Simulation summary

formula	symmetry	case	method	remark	work function φ [eV]	lab value
InGaTe2	R-3m, no. 166	(11-20) slab, 8.5 Å thick film	DFT-PBE	-	4.41	-
indium monoselenide	Pnnm, no. 58	(010) slab, 16.7 Å thick film	SCAN	-	4.61	InSe (R3m): work function = 4.5 eV ((001) face, XPS secondary-electron cutoff)
rocksalt lanthanum monotelluride	Fm-3m, no. 225	(001) slab, 9.7 Å thick film	DFT-PBE	-	2.68	-
TaNbP2	Imm2, no. 44	(010) slab, 5.0 Å thick film	DFT-PBE	-	4.65	-
nickel monosilicide	-	(001)-oriented film, around 8 angstroms thick, outermost silicon swapped out for aluminum	rev-vdW-DF2	-	4.20	-
Ti2HfCN2	I4/mmm, no. 139	(110) slab, 8.8 Å thick film	DFT-r2SCAN	-	2.90	-
RhCo2	P-3m1, no. 164	(10-10) slab, 6.8 Å thick film	DFT-PBEsol	-	4.41	-
TiNiSi2	Pmn2_1, no. 31	(100) slab, 7.6 Å thick film	DFT-r2SCAN	-	4.35	-
Sn2SeTe	R-3m	(11-20) surface, 10.8 Å film	DFT-r2SCAN	doubtful	4.37	-
ZrMoN2	P-6m2	(11-20) surface, 7.5 Å film	DFT-PBE	-	3.71	-
hexagonal rubidium arsenide	-	(0001) slab, 10.9 Å thick film	DFT (LDA)	-	2.22	-
Ta2BP	-	(11-20)-oriented film, around 8 Å in thickness, indices relative to the ordered structure's axes, outermost B exchanged for Ga	r2SCAN+SOC	-	4.83	-